Simulation summary

PBE+D3(BJ) run on ordered Hf₀.₅Zr₀.₅TaTe₄ (P2/m, monoclinic) finished: average distance from Ta to its 6 nearest neighbors = 2.805 angstrom
PBEsol run on ordered Sn₀.₂₅Ge₀.₇₅Te (Cm, monoclinic) finished: calculated energy gap = 0.3 eV
PBE+D3(BJ) run on W₃S₄Se₂ (Cm, monoclinic) finished: mh* (harmonic average over directions) = 0.680 mₑ
HSE06 run on WMoS2Se2 (P-6m2) finished: calculated largest spacing between adjacent energy levels near the Fermi level = 1.067 eV, calculated highest occupied to lowest unoccupied eigenvalue gap = 1.067 eV; vs lab value: WMoS2Se2 (alloy, P63/mmc): optical gap 1.74 eV (nanostructure, UV-Vis absorbance)
r2SCAN run on ordered In₀.₅Ga₀.₅Sb (Pmn2₁, orthorhombic), (100) surface plane, 8.8 Å film finished: VBM depth below vacuum = 5.0 eV
SevenNet-0 (machine-learned potential) run on NbW₂ (Fmmm, orthorhombic), (100) surface plane, 6.4 Å film finished: surface formation energy = 3.7 J/m^2
HSE06 run on VCrP2Se8 (C2), sheet, 2 layers finished: largest local spin magnetic moment μ_spin = 3.206 Bohr magnetons
HSE06+D3(BJ) run on 4H-tin(IV) sulfide, atomically thin sheet, 1 layer finished: CBM depth below vacuum = 4.9 eV; vs lab value: SnS2 (P-3m1): electron affinity 4.2 eV
PET-OMat-S (machine-learned potential) run on LiMgAg₂ (P4/mmm, tetragonal) finished: highest zone-center phonon frequency of the computed cell = 304.2 1/cm
PBE run on Pb₃C₂Ge (P3m1, trigonal), (112̄0) surface plane, 6.0 Å film finished: VBM depth below vacuum = 3.7 eV
r2SCAN run on Ti7C3N4 (R3m), Zr substituting for Ti (site 6 of 7), 4.76% Zr finished: cell length a = 3.035 angstrom, lattice parameter c = 52.13 angstrom, mean distance between the dopant and its 6 nearest neighbours = 2.224 angstrom, lattice volume change on a per-atom basis = 1.466 %
PBEsol run on T′-lanthanum cuprate, (100) surface plane, 8.0 Å film (remark: doubtful: it includes the strain energy of another functional's geometry) finished: surface formation energy = 1.2 J/m^2
SevenNet-l3i5 (machine-learned potential) run on ordered In₀.₄Al₀.₆P₀.₄As₀.₆ (R3m, rhombohedral) finished: c44 = 27.32 GPa
optB88-vdW run on NbWMo₂S₈ (Pmm2, orthorhombic), neutral native W interstitial (Wᵢ), 24-atom cell finished: density of states N(E) averaged over approximately EF ± 0.4 eV = 0.216 states/eV per atom
LDA run on InGa₂Sb₃ (I4̄m2, tetragonal), (100) surface plane, 6.6 Å film finished: surface formation energy = 0.6 J/m^2
r2SCAN run on Nb₃AlCN₃ (Pmm2, orthorhombic), P replacing C (PC), 1 in 4 finished: density of states N(E) averaged over approximately EF ± 0.4 eV = 0.327 states/eV per atom